In2O3 (indium oxide) (Pbcn, no. 60) was studied in MACE-MPA-0 (machine-learned potential), where its bulk modulus equals 156 GPa. In experiments on In2O3 (cubic, Ia-3), the bulk modulus is 178.9 GPa.
Within SCAN, griceite (lithium fluoride) is found to have a bulk modulus of 80 GPa. When it is measured, the bulk modulus is 67.1 GPa (NaCl structure, 298 K, adiabatic).
ZrMoTe4 (Pmn2_1, no. 31) was studied in PBE+D3(BJ), where its density of states within about 0.4 eV of the Fermi level equals 0.544 states/eV per atom.
MgRu2 (Fd-3m, no. 227) was studied in DFT-PBE, where its computed band gap equals 0.00 eV.
Within DFT-PBEsol, Na2PO8Cl (P3, no. 143) (ε_[0001] = +1.5%, uniaxial) is found to have an energy relative to the unstrained cell of 0.165 meV/atom and a uniaxial stress, positive in tension of 0.131 GPa.
Within PET-OMat-S (machine-learned potential), ZrTi2PdSi4 (Pm, no. 6) is found to have a lowest optical phonon at the zone centre (negative if imaginary) of 88.99 cm⁻¹.
Sr2Fe2OS2F2 (I4/mmm, no. 139) (ε_[100] = +2%, uniaxial) was studied in DFT-PBE, where its volume equals 16.6 Å³ per atom. In experiments on unstrained Sr2Fe2OS2F2 (I4/mmm), the volume is 16.32 Å³/atom (293 K, diffraction).
SnSi3S8 (C2, no. 5) was studied in DFT-PBE, where its lattice constant a equals 8.157 Å, its lattice constant b equals 8.947 Å, its lattice constant c equals 8.205 Å, its density equals 2.548 g/cm³, its mean distance to the nearest neighbour equals 2.174 Å and its β of the conventional cell equals 90.11 °.